Calculated properties

## Zn₅Sb₂Br₄ (space group C2)
HSE results
computed least direct gap: 1.99 eV

## LiBeSb (space group F-43m)
HSE results
computed least direct gap: 2.52 eV

## Sr(SCN)₂ (space group C2/c)
r²SCAN results
computed least direct gap: 4.31 eV

## Hg3ZrF6 (space group R-3)
rev-vdW-DF2 results
computed least direct gap: 2.51 eV

## K₄Br₃Cl (space group Pm-3m)
HSE results
computed least direct gap: 5.86 eV

## NaNbO₃ (space group R-3c)
r2SCAN+rVV10 results
computed least direct gap: 2.54 eV
expt.: NaNbO3 (Pbcm): smallest direct gap 4.45 eV (295 K, spectroscopic ellipsometry)

## BaPr₂ZnS₅ (space group I4/mcm)
HSE results
remark: 4f levels left out
computed least direct gap: 2.09 eV

## GaI₃Cl₆ (space group R-3)
HSE results
computed least direct gap: 2.74 eV

## HfOF₂ (space group P4/mmm)
HSE results
computed least direct gap: 5.60 eV
density: 5.66 g/cm³

## Cs2Se2O5 (space group C2/c)
HSE results
computed least direct gap: 5.02 eV

## LiCrS2 (space group I41/amd)
HSE results
computed least direct gap: 1.11 eV

## Sr₂PbO₄ (space group I4/mmm)
HSE results
computed least direct gap: 3.32 eV
density: 6.59 g/cm³
energy above competing phases: 83 meV/atom
expt.: Sr2PbO4 (Pbam): optical gap 1.75 eV (roughly, at room temperature, by diffuse reflectance, on a powder)